Computed values

LDA predicts that Bi2ScLuO6 (space group P3m1) has an average electron effective mass of 0.39 m_e.
r2SCAN+D3(BJ) gives S8 Ta1 W3 (space group Pmm2, #25) ((010) in-plane biaxial strain of -1%) an average DOS within approximately ±0.4 eV of the Fermi level of 0.206 states/eV per atom, a strain-induced change in total energy of 3.566 meV/atom and an average of the two in-plane principal stresses (tension taken as positive) of -3.088 GPa.
PBE predicts that Al1 P2 Sb1 (space group R3m, #160) has a softest optical mode frequency at q = 0 (negative if unstable) of 56.03 1/cm.
PBEsol gives Cd2Zn6S7Se (space group P3m1) (-0.8% biaxial strain in the (0001) plane) an average volume per atom of 20.7 Å³/atom.
r2SCAN gives As1 Co1 P1 Pd1 (space group Pmm2, #25) an average DOS within approximately ±0.2 eV of the Fermi level of 0.459 states/eV per atom.
LDA predicts that Zr2CrN3 (space group P-6m2) (at 4 GPa) has an a-axis lattice constant of 2.927 Å, a length of lattice vector c of 8.341 Å, a crystallographic density Dx of 7.416 g/cm³, an average nearest-neighbour interatomic distance of 2.148 Å and a Zr-site bond length averaged over the 6 nearest neighbours of 2.257 Å.
PET-OMAD-S (machine-learned potential) predicts that Cd3 S1 Se2 (space group R3, #146) ((0001) in-plane biaxial strain of +1%) has an average volume per atom of 27.3 Å³/atom.
PBE predicts that Nb1 Se5 Ta1 (space group Pmm2, #25) has an E_f of -0.39 eV per atom.
LDA gives Mo2S3Se (space group P-3m1) a hole effective mass mh* harmonically averaged over directions of 0.818 m_e.
LAK gives θ-Ni₂Si (space group P6₃/mmc, #194) (P = 10 GPa) a calculated bandgap of 0.00 eV. Experimentally, Ni2Si (Pnma) at ambient pressure has a band gap of 0 eV (metallic, no gap).
SCAN predicts that Cs5 Na1 Se3 (space group P-62m, #189) has a calculated bandgap of 1.53 eV.
PBE predicts that ordered CdSe₀.₅S₀.₅ (space group Pmn2₁, #31) (+1.5% biaxial (001) strain at constant perpendicular cell length) (remark: doubtful) has a static k value of 12.3.
r2SCAN predicts that tetragonal SnO (remark: doubtful: it includes the strain energy of another functional's geometry) has an E_f of -1.43 eV per atom. As measured, SnO (P4/nmm) has a formation enthalpy of -285.8 kJ/mol, or -1.481 eV/atom (298 K, Barin thermochemical tables).
PET-OMAD-S (machine-learned potential) predicts that rhombohedral NaNbO₃ (space group R3c, #161) has a K0 of 111 GPa. As measured, NaNbO3 (Pbcm) has a bulk modulus of 157.5 GPa (298 K).
PBE predicts that Al1 Co1 Ni2 (space group R-3m, #166) (lattice fixed to that of CoCu₂Al) has an average DOS within approximately ±0.2 eV of the Fermi level of 1.055 states/eV per atom, an average band velocity magnitude at EF of 2.774 10⁵ m/s, a spin polarisation near the Fermi level of -53.60 % and a maximum site-projected spin moment of 1.845 μB.
LDA gives Nb3 O8 W1 (space group C2/m, #12) an average DOS within approximately ±0.4 eV of the Fermi level of 0.452 states/eV per atom.
PBEsol gives Fe1 I1 P1 (space group Pmn2₁, #31) (+2% uniaxial strain parallel to [010]) a strain-induced change in total energy of 1.842 meV/atom and a uniaxial stress (tension positive) of 1.748 GPa.
LDA gives ordered W₀.₅Mo₀.₅S₀.₂₅Se₁.₇₅ (space group P3m1, #156) ((0001) in-plane biaxial strain of -2.4%) a calculated Eg^dir of 1.114 eV.
r2SCAN gives hcp Pt an average DOS within approximately ±0.2 eV of the Fermi level of 1.705 states/eV per atom and an average band velocity magnitude at EF of 4.114 10⁵ m/s.
PET-OMAD-S (machine-learned potential) predicts that As5 Ga4 In3 N2 (space group R3m, #160) (remark: without LO-TO splitting) has a highest Γ-point phonon frequency of 572 1/cm.
BLYP gives ordered In₀.₆Ga₀.₂Sc₀.₂N (space group R3m, #160) (remark: doubtful: it includes the strain energy of another functional's geometry) an E_f of -0.43 eV per atom.
PBE predicts that Ga1 In2 O6 Y1 (space group P-6m2, #187) has a crystallographic density Dx of 5.932 g/cm³, an average nearest-neighbour interatomic distance of 2.103 Å, an a-axis lattice constant of 3.547 Å, a length of lattice vector c of 12.44 Å and an Y-site bond length averaged over the 5 nearest neighbours of 2.151 Å.
r2SCAN predicts that BaCd2P2 (space group P-3m1) (-0.5% biaxial strain in the (11-20) plane) has a hole effective mass mh* harmonically averaged over directions of 0.194 m_e.
PBE gives ordered Sn₀.₁Si₀.₄Ge₀.₅ (space group I-4m2, #119) ((001) in-plane biaxial strain of -3.6%) a softest optical mode frequency at q = 0 (negative if unstable) of 47.35 1/cm.
PBE gives HfN (space group P63/mmc) (remark: doubtful) a length of lattice vector c of 5.690 Å.
SCAN gives α-quartz SiO₂ (+1.6% biaxial (0001) strain at constant perpendicular cell length) a calculated bandgap of 6.59 eV. In experiments on unstrained SiO2 (hexagonal, P3121), the band gap is 8.9 eV (direct).
PBEsol gives Ba2HgCuO4 (space group P4/mmm) (+2.4% biaxial strain in the (100) plane, other dimensions held) an average DOS within approximately ±0.2 eV of the Fermi level of 0.092 states/eV per atom and an average of the two in-plane principal stresses (tension taken as positive) of 3.471 GPa.
SevenNet-l3i5 (machine-learned potential) predicts that Au1 Ni2 Sn1 (space group Ama2, #40) has a softest optical mode frequency at q = 0 (negative if unstable) of 36.86 1/cm.
LDA gives Co5 Pd2 Pt1 (space group P3m1, #156) a net spin moment of 1.10 Bohr magnetons per atom.
vdW-DF-C09 gives Ge3 N8 Zr3 (space group R3, #146) (remark: doubtful: it relaxed to a cell whose proportions differ from the given one's by over 8%) an average electron effective mass of 1.39 m_e.
rev-vdW-DF2 predicts that Mo1 N3 Ta1 W1 (space group R3, #146) has an average DOS within approximately ±0.2 eV of the Fermi level of 0.494 states/eV per atom.
SevenNet-0 (machine-learned potential) gives HfSn3O8 (space group Cmmm) (-1% biaxial strain in the (001) plane) a strain-induced change in total energy of 2.158 meV/atom and an average of the two in-plane principal stresses (tension taken as positive) of -2.775 GPa.